PBEsol+U gives Gd4O4SeS (C2/m) a computed electronic band gap of 2.21 eV. HSE06 predicts that IrRh3 (P4/mmm) (remark: doubtful: it includes the strain energy of another functional's geometry) has a formation enthalpy of 0.00 eV/atom. r2SCAN gives W3Mo (Cmcm) an electron-phonon resistivity at 300 K of 5.5 μΩ cm. r2SCAN gives PbGe (Pmm2) a density of states within about 0.2 eV of the Fermi energy of 0.155 states/eV per atom. rev-vdW-DF2 predicts that carborundum (SiC) (Cmmm) (+1.6% biaxial strain in the (001) plane) has a lowest zone-center optical phonon frequency (negative if imaginary) of 251.4 cm^-1. HSE06 gives TiTa3Si2 (Fmm2) (+1% biaxial strain in the (001) plane) a lowest zone-center optical phonon frequency (negative if imaginary) of 111.1 cm^-1. r2SCAN predicts that platinous sulfide (PtS) (P42/mmc) (-1.5% biaxial strain in the (100) plane) has a volume per atom of 18.4 Å³ per atom. Experiment gives unstrained PtS (P42/mmc) a volume of 18.36 Å³/atom (diffraction). PBEsol predicts that ZrZnPb2 (P4/mmm) (at 1.5 GPa) has a density of states within about 0.2 eV of the Fermi energy of 0.660 states/eV per atom. PET-MAD-S 1.6 (machine-learned potential) gives BePbS2 (Pmc21) a formation enthalpy of -0.84 eV/atom. PBEsol predicts that Rb2PdF6 (P-3m1) (at 5 GPa) (remark: without LO-TO splitting) has a highest Γ-point phonon frequency of 601 cm^-1. HSE06 gives MgMnPt4Au2N2 (I4/mmm) (remark: not the ground state) a formation enthalpy of -0.06 eV/atom. r2SCAN gives YRu2P2 (I4/mmm) a formation enthalpy of -1.14 eV/atom. r2SCAN predicts that barium diiodide (BaI2) (P-62m) has a volume per atom of 42.7 Å³ per atom. In the lab, BaI2 (Pnma) shows a volume of 42.18 Å³/atom (diffraction). PET-MAD-S 1.6 (machine-learned potential) predicts that zinc silicon diarsenide (ZnSiAs2) (R3m) (+2% biaxial strain in the (11-20) plane) has an elastic strain energy of 6.955 meV atom⁻¹ and a ⟨σ∥⟩ (tension positive) of 2.460 GPa. mBEEF gives CsTl2NbTe4 (I-42m) a volume per atom of 42.9 Å³ per atom. r2SCAN predicts that B2PN (Amm2) (remark: doubtful: it includes the strain energy of another functional's geometry) has a ΔE_mix vs. Fmm2 BN and Fmm2 BP of 428.8 meV atom⁻¹.